DFT results

[r2SCAN+D3(BJ)-ATM] VSiO3(001) [C2/c], 7.4 Å thick film (remark: not the ground state; doubtful: the gap is so narrow that the bands may be crossed or inverted): calculated bandgap = 0.0 eV
[HSE03] WPt2(001) [Cmcm], 4.5 Å thick film: calculated bandgap = 0.0 eV
[HSE12s] SrIrCoB2(100) [I-4m2], 3.7 Å thick film: calculated bandgap = 0.0 eV
[HISS] Sr3PdP4(100) [Immm], 11.5 Å thick film: calculated bandgap = 0.0 eV
[r2SCAN+SOC] HfTi2Cu3Ga3 [Amm2]: calculated bandgap = 0.0 eV
[r²SCAN] La4Te3S(11-20) [R-3m], 6.5 Å thick film: calculated bandgap = 0.0 eV
[HSE06] AlCu(010) [P2_1/m], 6.0 Å thick film: calculated bandgap = 0.0 eV [experiment: bulk AlCu (C2/m): band gap = 0 eV (metallic, no gap)]
[r²SCAN] BaRhCu2, (11-20) film, thickness: approx. 8 Å, indexing: ordered cell, substitution: Ag for outermost Cu: calculated bandgap = 0.0 eV
[PBEsol] Zr2NiAsP [P63/mmc], (11-20) surface, 7.6 Å film: calculated bandgap = 0.0 eV
[PBEsol+DMFT] MnFeAs(10-10) [P-62m], 16.1 Å thick film: calculated bandgap = 0.0 eV
[LDA] ZrHg [P4/mmm]: calculated bandgap = 0.0 eV
[HSE12s] HfTi2Si2 [P4/mbm]: calculated bandgap = 0.0 eV
[HSE06] Ti4TaRu3Al2 [P4mm]: calculated bandgap = 0.0 eV
[LDA] Sn4Te3Se [Pm-3m]: calculated bandgap = 0.0 eV
[optB88-vdW] Cs2NbCl4I2 [I4/mmm]: calculated bandgap = 0.0 eV
[r2SCAN+SOC] cubic perovskite BaMoO3: calculated bandgap = 0.0 eV
[PBEsol] TiSiO4 [P-421m], (001) surface, 11.4 Å film: calculated bandgap = 1.6 eV
[LDA] WMoS4 [Cmm2], sheet, 4 layers: calculated bandgap = 1.0 eV [experiment: WMoS4 (alloy, P63/mmc): band gap = 2.2 eV (1 layer, 300 K, scanning tunnelling spectroscopy)]
[PBE0@PBE] SnSSe [P63mc], sheet, 2 layers: calculated bandgap = 2.1 eV [experiment: SnSSe (alloy, P-3m1): band gap = 1.59 eV (nanostructure, diffuse reflectance)]
[HSE06] Cs2ThI6 [Fm-3m]: calculated bandgap = 4.0 eV
[r²SCAN] Pt6Cu5Sb [Immm]: calculated bandgap = 0.0 eV
[HISS] MgGa2Te4(101) [I-42m], 16.1 Å thick film: calculated bandgap = 2.0 eV
[r²SCAN] Sc5Fe(100) [C2/m], 5.1 Å thick film: calculated bandgap = 0.0 eV
[r2SCAN+D3(BJ)] CdHg3S2SeTe [Amm2]: calculated bandgap = 0.0 eV
[HSE06] Rb2OsCl4Br2 [I4/mmm]: calculated bandgap = 0.0 eV
[WC] Y5CuIn4(110) [P4/mmm], 4.9 Å thick film: calculated bandgap = 0.0 eV
[HSE12s] FePt2(001) [I4/mmm], 17.0 Å thick film: calculated bandgap = 0.0 eV
[HSE06] CdGaAsS [R3m]: calculated bandgap = 1.3 eV
[PBEsol+D3] Cs2LaAgI6(10-10) [P-3m1], 7.2 Å thick film: calculated bandgap = 2.6 eV
[HSE06] VNi, (110) film, t_film ≈ 9 Å, surface ∥ parent {100}_cubic: calculated bandgap = 0.0 eV
[vdW-DF-C09] Sr2SeBr2 [R-3m], sheet, 3 monolayers: calculated bandgap = 3.7 eV
[HISS] Nb6Mo5Mn(001) [Immm], 20.2 Å thick film: calculated bandgap = 0.0 eV